DFT results

formula	symmetry	case	method	remark	result	expt.
MgSr2O2ClBr	I4mm	-	MACE-MPA-0 (machine-learned potential)	without LO-TO splitting	highest zone-center phonon 530 cm⁻¹	-
zinc metasilicate ilmenite	-	-2.25% uniaxial strain along [1-100]	MS1	-	volume 9.1 Å³ per atom	unstrained ZnSiO3 (C2/c): volume 11.05 Å³/atom (diffraction)
YFe2GeSi	I4mm	-	rMS-RPBEl	-	density of states within about 0.2 eV of the Fermi level 0.510 states/eV per atom; spin polarisation near the Fermi level -32.27 %; largest spin moment on one atom 0.950 μB	-
geikielite (magnesium titanate)	-	+3% biaxial strain in the (11-20) plane, other dimensions held	DFT-r2SCAN	-	energy relative to the unstrained cell 21.55 meV/atom; mean in-plane stress, positive in tension 10.48 GPa	-